DFT results

According to rVV10, C12H16NiO2Se8 in P-1 (remark: doubtful: the gap is so narrow that the bands may be inverted) has a m_e* of 1.57 m₀. At the rVV10 level, VNi2Te6 in C2/m shows a magnetic moment of 0.2 μB/atom. At the DFT-r2SCAN level, ordered In0.75Ga0.25As0.5Sb0.5 in Pmm2 (-1% uniaxial deformation along [010]) shows a calculated band gap E_g of 0.0 eV. According to DFT-PBEsol, RhPbS in P21/c has a formation enthalpy of -0.4 eV per atom. At the PET-OMat-S (machine-learned potential) level, Ti2Sn3 in Fdd2 shows a volume per atom of 22 Å^3/atom. According to LAK, ordered Cs3OCl0.5Br0.5 in Cmmm has a calculated minimum direct band gap of 0.765 eV. At the rev-vdW-DF2 level, CF5NS2 in P-1 ((100) in-plane biaxial strain of +1%) (remark: doubtful) shows a m_e* of 2.78 m₀. At the DFT-r2SCAN level, Ta2Co in I4/mcm (+2% biaxial strain in the (110) plane, other dimensions held) shows a mean NN distance of 2.597 Å, a shortest center-to-vertex distance in the Co coordination polyhedron of 2.533 Å and a longest Co–neighbour distance in the first coordination sphere of 2.643 Å. According to DFT-r2SCAN, MnCo2Ge in Fm-3m ((001) in-plane biaxial strain of -3%) has a mean density of states in a window of roughly ±0.2 eV centred on E_F of 0.308 states/eV per atom, an average Fermi velocity of 5.411 10⁵ m/s, a spin polarization near the Fermi level of 82.79 %, a maximum local spin moment of 3.203 μB, an orbital moment m_orb of the most strongly magnetic element of 0.013 μB and a strain energy per atom of 18.80 meV atom⁻¹. Experiment gives unstrained MnCo2Ge (Fm-3m) an ordered moment of 3.25 μB (for Mn, XMCD). According to DFT-PBEsol, Sc3CoCu2 in P4/mmm has a volume per atom of 16 Å^3/atom. According to DFT-r2SCAN, C40 TiSi2 in P6222 (at p = 4.5 GPa) has a volume per atom of 14 Å^3/atom. Experiment gives TiSi2 (Fddd) at ambient pressure a volume of 14.14 Å³/atom (diffraction). At the DFT-r2SCAN level, Au4Pd4Ge in I4/mmm shows a theoretical density of 14.62 g/cm^3, a mean NN distance of 2.705 Å, an a-axis length of 8.275 Å, a lattice parameter c of 4.265 Å and an avg. NN distance at the Pd site (12 neighbors) of 2.866 Å. According to MACE-MPA-0 (machine-learned potential), VRu7 in Fm-3m has a VRH shear modulus G of 168.6 GPa, a VRH Young's modulus of 425.7 GPa, a second-order elastic constant C11 of 460.7 GPa, a second-order elastic constant C12 of 217.7 GPa, a second-order elastic constant C44 of 210.0 GPa and a Poisson's ratio ν_H in the Hill approximation of 0.263.